First-principles data

When copper indium oxide (CuInO2) (space group P3m1) is calculated with LDA, the mean atomic volume is 13 Å3/atom. Measurements on CuInO2 (R-3m) find a volume of 13.60 Å³/atom (diffraction). We ran MACE-MPA-0+D3(BJ) (machine-learned potential) on LiInSn2O6 (space group Pmm2) (-1.5% biaxial strain in the (001) plane) and found that its strain energy per atom is 4.070 meV per atom and its mean biaxial stress (tension positive) is -3.179 GPa. When CoPtPdMn (space group Pmmm) (uniaxially strained by -1.6% along [010]) is calculated with PBE, the N(E) within ~0.4 eV of EF is 1.028 states/eV per atom, the largest local magnetic moment (spin contribution) is 3.533 Bohr magnetons, the strain energy per atom is 1.573 meV per atom and the uniaxial stress (+ tensile, − compressive) is -2.249 GPa. We ran PBE+D3(BJ) on CdPTe3 (space group C2/m) (under biaxial strain of -4.5% in the (001) plane) (remark: doubtful) and found that its strain energy per atom is 31.58 meV per atom. When WSiC2 (space group P3m1) is calculated with LAK, the N(E) within ~0.2 eV of EF is 0.337 states/eV per atom. We ran r2SCAN on cubic strontium fluoride (P = 8 GPa) and found that its calculated energy gap is 8.0 eV. When MoC2 (space group P6222) is calculated with PET-OMat-S (machine-learned potential), the formation energy is 1.2 eV atom⁻¹. We ran PBE+D3(BJ) on ordered GaSe0.75S0.25 (space group P3m1) (under biaxial strain of +1% in the (0001) plane) and found that its strain component in the direction normal to (0001) is -0.648 %.